Formula & Symmetry & System & Method & Remark & Result & expt. \\
\hline
hexagonal Ta6AlGeC4 & P-6m2, No. 187 & - & GGA-PBEsol & - & formation energy -0.60 eV atom⁻¹ & - \\
trigonal Al3NPAs & P3m1, No. 156 & - & GGA-PBE & without LO-TO splitting & highest phonon wavenumber at q = 0 (without LO–TO splitting) 653 cm-1 & - \\
Fe6CoNi & Amm2 & - & EAM (force field) & without LO-TO splitting & highest phonon wavenumber at q = 0 (without LO–TO splitting) 317 cm-1 & - \\
monoclinic LiCrS2 & C2/m, No. 12 & [001] axis strained uniaxially by +0.5% & GGA-PBEsol & - & magnetic moment per atom 0.00 Bohr magnetons per atom & - \\
tetragonal Ba2TiTaO6 & P4/mmm, No. 123 & [001] axis strained uniaxially by +2.4% & GGA-PBE & - & near-Fermi-level density of states (DOS, window half-width ≈ 0.2 eV) 0.244 states/eV per atom & - \\
KFeTiF6 & Imma & - & PBE+U & - & formation energy -3.17 eV atom⁻¹ & - \\
monoclinic MnFe4Pt2Ni3 & Pm, No. 6 & [010] axis strained uniaxially by +1% & vdW-DF-cx & - & calculated energy gap 0.00 eV & - \\
Cd3HgZnTe5 & Cm & - & HSE & - & calculated direct band gap 1.325 eV & - \\
tetragonal NaScO2 & I41/amd, No. 141 & external pressure of 3 GPa & GGA-PBEsol & - & lattice parameter a 4.361 Å; length of lattice vector c 9.238 Å; ρ_calc 3.778 g/cm3; nearest-neighbor distance averaged over all atoms 2.105 Å; minimum first-shell coordination distance d_min of O 2.076 Å; longest O bond length in the first coordination shell 2.193 Å & - \\
fcc Cu & - & - & CHGNet 0.3.0 (machine-learned potential) & - & cell volume per atom 11.8 Å^3/atom & volume 11.83 Å³/atom (diffraction) \\
hexagonal YMgAl & P-62m, No. 189 & - & GGA-PBEsol & - & formation energy -0.18 eV atom⁻¹ & - \\
hexagonal MoSSe & P63mc, No. 186 & [1-100] axis strained uniaxially by -0.8% & HSE06@PBE & - & calculated energy gap 1.13 eV & MoSSe (Janus 1H monolayer, P3m1): optical gap 1.75 eV (monolayer, 77 K, photoluminescence) \\